Simulation summary

| Compound | Symmetry | Case | Functional | Remark | Result | observed |
|---|---|---|---|---|---|---|
| ScAlN₂ | #156 | C_N center (next to 3 Al and 1 Sc), 1 of 18 replaced | DFT-LDA | - | computed largest gap near E_F 2.029 eV; computed HOMO-LUMO energy gap ΔE_HL 0.635 eV | - |
| CsRbHfF6 | P3m1 | - | DFT (PBE) | - | formation energy per atom -3.47 eV per atom | - |
| Ag₂CuSn | #31 | (100)-oriented surface, t_film = 6.9 Å | DFT (PBEsol) | - | work function Φ 4.55 eV | - |
| GeSi3C4 | P3m1 | N substituting for C (site 4 of 4), 1 in 16 | DFT (PBEsol) | - | substitution energy -0.25 eV | - |
| D019 Ti₃Ga | - | - | DFT (PBEsol) | - | cell volume per atom 15.8 Å³ per atom | volume = 16.54 Å³/atom (diffraction) |
| Mg₂GeSiO₆ | #146 | V_Ge× center, supercell of 40 atoms | r2SCAN meta-GGA | - | cell spin magnetic moment 4 Bohr magnetons; highest spin magnetic moment among all atomic sites 0.519 Bohr magnetons | - |
| SiGe | #15 | (001)-oriented surface, hydrogen-terminated film, 11.1 Å thick | DFT (PBE) | doubtful: it includes the strain energy of another functional's geometry | surface energy referenced to the bulk and molecular H₂ 0.447 J/m² | - |
| Au₃PS₃ | #161 | - | DFT (PBEsol) | - | bulk modulus B 36 GPa | - |
| rocksalt rubidium hydride | #225 | (110)-oriented surface, t_film = 12.6 Å | PBE+D4 | - | surface energy σ 0.33 J/m² | - |
| In₂AlAsSb₂ | #22 | - | PBE+D3(BJ) | - | density of states within about 0.4 eV of the Fermi energy 0.393 states/eV per atom | - |
| Mg₅ZnO₆ | #65 | (010)-oriented surface, t_film = 19.0 Å | MACE-MPA-0+D3(BJ) (machine-learned potential) | - | surface energy σ 1.17 J/m² | - |
| Ni₆AlBi | #25 | - | DFT (PBEsol) | - | a-axis lattice constant 4.156 Å; cell length b 5.262 Å; lattice parameter c 4.448 Å; mass density 10.04 g/cm^3; average nearest-neighbor distance 2.498 Å; mean bond length at the Bi site for 12-fold coordination 2.629 Å | - |